First-principles data

Q: What does PET-OMAD-S (machine-learned potential) give for Bi2ClInS4 (C2/m)?
A: The energy of formation is -0.60 eV/atom.

Q: What does r2SCAN give for ordered NaMgAs0.5P0.5 (P-4m2) (on the lattice of Na2Cd2AsP)?
A: The mean electron mass is 0.15 m_e.

Task: estimate the PET-MAD-S 1.6 (machine-learned potential) result for Li6O6U (R-3m) (+3% biaxial strain in the (0001) plane, other dimensions held).
Answer: energy relative to the unstrained cell 12.27 meV/atom and mean in-plane stress, positive in tension 5.429 GPa

Task: estimate the M06-HF result for F3P (Ama2) (at 8 GPa).
Answer: calculated smallest direct gap 14.02 eV

Q: What does PET-OMat-S (machine-learned potential) give for Al7PSb6 (I-4m2) (remark: without LO-TO splitting)?
A: The top optical phonon is 364 cm-1.

Task: estimate the PBEsol result for Cu4Sn2Sr (I4/mcm).
Answer: bulk modulus 88 GPa

Task: estimate the r2SCAN result for MgCd2ZnSe4 (P-42m).
Answer: elastic Debye temperature 217.3 K

Task: estimate the WC result for GaHf2O6Rb (P4/mmm) (+4.5% biaxial strain in the (110) plane).
Answer: calculated smallest direct gap 1.710 eV

Q: What does HSE06 give for ordered MoPtSe2.5Te1.5 (P3m1)?
A: The density of states within about 0.4 eV of the Fermi level is 0.298 states/eV per atom.

Q: What does HSE06 give for NiOS2Sr (Cmcm)?
A: The calculated band gap is 0.00 eV.

Q: What does r2SCAN give for Sb4Te3 (R-3m)?
A: The volume is 33.3 Å³/atom.

Q: What does r2SCAN give for FeLuZn4 (F-43m)?
A: The energy of formation is -0.13 eV/atom.

Q: What does r2SCAN give for As2OSc2Tl2 (I4/mmm)?
A: The density of states within about 0.2 eV of the Fermi level is 0.114 states/eV per atom.

Task: estimate the PBEsol result for Ag6AsBiO8 (R3) (remark: doubtful: it relaxed to a cell whose proportions differ from the given one's by over 8%).
Answer: volume 14.1 Å³/atom

Q: What does LDA give for Bi3Sb2ScSe9 (P3m1) (remark: doubtful: the gap is so narrow that the bands may be crossed or inverted)?
A: The calculated smallest direct gap is 0.100 eV.

Task: estimate the LDA result for C14Cl8S2 (P21/c).
Answer: hole mass (harmonic mean over directions) 1.752 m_e

Q: What does MACE-MPA-0 (machine-learned potential) give for Hf3In (P63/mmc)?
A: The shear modulus (Hill average) is 44.33 GPa, the Young's modulus (Hill average) is 117.5 GPa, the elastic constant C11 is 170.7 GPa, the elastic constant C12 is 107.0 GPa, the elastic constant C13 is 66.97 GPa and the elastic constant C33 is 185.4 GPa.

Task: estimate the r2SCAN result for CdPb3Sn2Te6 (C2/m) (at 0.5 GPa).
Answer: calculated band gap 0.18 eV

Task: estimate the GFN1-xTB (tight binding) result for GeC (P-4m2).
Answer: calculated band gap 0.00 eV

Task: estimate the r2SCAN result for Heusler ZrCo2Sn (Fm-3m).
Answer: volume 15.3 Å³/atom
Experimentally, it has a volume of 15.13 Å³/atom (diffraction).

Q: What does r2SCAN give for AlB2-type B2Hf (P6/mmm)?
A: The energy of formation is -1.08 eV/atom.
Experimentally, it has a formation enthalpy of -336.6 kJ/mol (hexagonal, 298 K).

Q: What does LDA give for Ag2Si2U (I4/mmm)?
A: The net moment is 0.00 μB/atom.

Q: What does SOGGA give for Fe5Co6Ga (Cmmm)?
A: The density of states within about 0.4 eV of the Fermi level is 0.769 states/eV per atom, the spin polarisation near the Fermi level is -58.15 % and the largest spin moment on one atom is 2.742 μB.

Q: What does LDA give for AsGaInN (Pmm2) (remark: doubtful: it includes the strain energy of another functional's geometry)?
A: The energy of formation is -0.07 eV/atom.

Task: estimate the r2SCAN result for VPd3 (Pm-3m) (remark: doubtful: the run may have ended in a false, metastable or unconverged electronic or spin state).
Answer: density of states within about 0.2 eV of the Fermi level 1.208 states/eV per atom, mean Fermi velocity 2.336 10⁵ m/s and spin polarisation near the Fermi level 79.69 %

Task: estimate the rMS-RPBEl result for Ir2PdSi2 (P4/mbm).
Answer: calculated band gap 0.00 eV

Task: estimate the r2SCAN result for BaZn2Si (Pmmn).
Answer: volume 22.3 Å³/atom

Task: estimate the r2SCAN result for NbO5V (P4/nmm) (+2% uniaxial strain along [001], other dimensions held) (remark: doubtful).
Answer: mean electron mass 0.98 m_e

Q: What does evGW0@r2SCAN give for SrCa2In4O9 (R32)?
A: The calculated smallest direct gap is 3.209 eV.

Task: estimate the PET-OMat-S (machine-learned potential) result for CrFe3Nb2 (P63/mmc).
Answer: energy of formation -0.11 eV/atom

Q: What does PBEsol give for FeCo3Cd4 (P4/mmm)?
A: The net moment is 0.74 μB/atom.

Q: What does TASK give for Cd2PbSSe2 (Cm)?
A: The calculated band gap is 2.85 eV.